* K2ZrF6 in P-62m: PET-OMat-S (machine-learned potential) B_0 49 GPa
* Al1 Mo5 W4 in P4/mmm: MACE-MPA-0 (machine-learned potential) B_0 272 GPa
* Bi3 Mo1 P1 Re1 in Cm: MACE-MPA-0 (machine-learned potential) B_0 60 GPa
* Mg1 Pt2 Sc3 in P4/mmm: r2SCAN B_0 92 GPa
* Se1 Ti3 in Cmcm: r2SCAN B_0 135 GPa
* Al3 Co2 Pt1 in Cmmm: PBEsol B_0 196 GPa
* Ag1 Cs3 Ge4 in Pmmn: PBEsol B_0 18 GPa
* Ba2Ag2HfS5 in C2/m: PET-MAD-S 1.6 (machine-learned potential) B_0 61 GPa
* CrO2 in R3m: vdW-DF-cx B_0 107 GPa; vs experiment: CrO2 (P42/mnm): bulk modulus 235 GPa (powder, high-pressure X-ray diffraction)
* Sc4RhCu3 in P4/mmm: PBEsol B_0 109 GPa
* At2 H1 La1 in R3m: r2SCAN+D3(BJ) B_0 23 GPa
* Ga2 La1 Pt2 in P4/nmm: PET-OMAD-S (machine-learned potential) B_0 121 GPa